Calculated properties

Task: estimate the DFT (r2SCAN) result for GaSbO4 (gallium antimonate) in F-43m (remark: doubtful: two programs disagree under PBEsol; without LO-TO splitting).
Answer: ω_max(Γ) 1013 cm-1

Task: estimate the DFT-PBEsol result for Pb3Si3Sn2 in Cmm2 (remark: without LO-TO splitting).
Answer: ω_max(Γ) 370 cm-1

Q: What does PET-OMat-S (machine-learned potential) give for CsNbRb2Se3Te in Cm (remark: without LO-TO splitting)?
A: The ω_max(Γ) is 309 cm-1.

Q: What does DFT-PBEsol give for Y2AlInO6 in P21/c (on the lattice of Sc2AlInO6) (remark: without LO-TO splitting)?
A: The ω_max(Γ) is 751 cm-1.

As measured, unstrained InVO4 (Cmcm) has a highest zone-centre phonon of 918 cm⁻¹ (Raman).
Q: What does DFT-PBEsol give for InVO4 (indium vanadate) in Cmcm (+1.5% biaxial strain in the (100) plane, other dimensions held) (remark: without LO-TO splitting)?
A: The ω_max(Γ) is 924 cm-1.

Q: What does DFT-PBEsol give for Au2GaInSe4 in I-42m (remark: without LO-TO splitting)?
A: The ω_max(Γ) is 231 cm-1.

Task: estimate the DFT-PBEsol result for ordered Ga0.75Al0.25P in P3m1 (remark: without LO-TO splitting).
Answer: ω_max(Γ) 443 cm-1

Task: estimate the PET-MAD-S 1.6 (machine-learned potential) result for SnTiZr in P4/nmm (remark: without LO-TO splitting).
Answer: ω_max(Γ) 256 cm-1

Q: What does MACE-MPA-0 (machine-learned potential) give for AuNi4Yb in F-43m (remark: without LO-TO splitting)?
A: The ω_max(Γ) is 292 cm-1.

Q: What does DFT-PBEsol give for orthorhombic perovskite lanthanum gallate (+1.5% biaxial strain in the (001) plane) (remark: without LO-TO splitting)?
A: The ω_max(Γ) is 658 cm-1.

Q: What does hybrid DFT (HSE06) give for MoSnTi2 in P4/mmm (remark: without LO-TO splitting)?
A: The ω_max(Γ) is 297 cm-1.

Task: estimate the MACE-MPA-0 (machine-learned potential) result for PbSeSn4Te4 in I4mm (remark: without LO-TO splitting).
Answer: ω_max(Γ) 139 cm-1